Calculated properties

Task: estimate the MS2 result for cubic NiTa [Pm-3m, #221].
Answer: V/N 14.0 Å3/atom

Q: What does DFT (PBEsol) give for rhombohedral AlAu6 [R-3, #148] (under an applied pressure of 10 GPa)?
A: The V/N is 16.2 Å3/atom.

Q: What does r2SCAN meta-GGA give for orthorhombic CrCsS2 [Immm, #71] (non-spin-polarized)?
A: The V/N is 28.7 Å3/atom.

Q: What does EAM (force field) give for monoclinic Ni4PtFe3 [C2/m, #12] (-1.5% (010) biaxial strain)?
A: The V/N is 11.2 Å3/atom.

Task: estimate the DFT (PBEsol) result for CaWO4 [I41/a] (+3% uniaxial strain along [001]).
Answer: V/N 13.0 Å3/atom
Measurements on unstrained CaWO4 (I41/a) find a volume of 13.02 Å³/atom (298 K, diffraction).

Q: What does MACE-MPA-0+D3(BJ) (machine-learned potential) give for monoclinic C3H5ClN2S [P21/c, #14] (remark: doubtful: it relaxed to a cell whose proportions differ from the given one's by over 8%)?
A: The V/N is 12.8 Å3/atom.

Task: estimate the DFT-LDA result for tetragonal Sn3Mg3S2Te4 [P4mm, #99].
Answer: V/N 26.1 Å3/atom

Task: estimate the PET-OMAD-S (machine-learned potential) result for rhombohedral Mo2Ru2Nb3 [R-3m, #166].
Answer: V/N 15.6 Å3/atom

Task: estimate the HSE06 hybrid DFT result for monoclinic Zn2HgMgTeSe3 [Cc, #9].
Answer: V/N 26.8 Å3/atom

Task: estimate the HSE06 hybrid DFT result for tetragonal Ga4Si2TeSe [I-4, #82] (under an applied pressure of 2 GPa).
Answer: V/N 23.8 Å3/atom

Q: What does MACE-MPA-0 (machine-learned potential) give for Ta3Nb4Co6 [R-3m] (+1.5% biaxial strain in the (0001) plane)?
A: The V/N is 14.6 Å3/atom.

Q: What does r2SCAN meta-GGA give for orthorhombic AlGa2BiN4 [Fmm2, #42]?
A: The V/N is 13.1 Å3/atom.

Task: estimate the HSE06 hybrid DFT result for rhombohedral UTlF6 [R-3, #148].
Answer: V/N 19.5 Å3/atom

Task: estimate the DFT (PBEsol) result for rhombohedral Zn2Cd5Se3Te4 [R3m, #160].
Answer: V/N 29.8 Å3/atom

Task: estimate the PET-OMAD-S (machine-learned potential) result for monoclinic TiSSe [C2, #5] (ordered variant in C2).
Answer: V/N 25.7 Å3/atom

Q: What does HSE06 hybrid DFT give for cubic Zn4CoY [F-43m, #216] (under an applied pressure of 7.5 GPa)?
A: The V/N is 14.5 Å3/atom.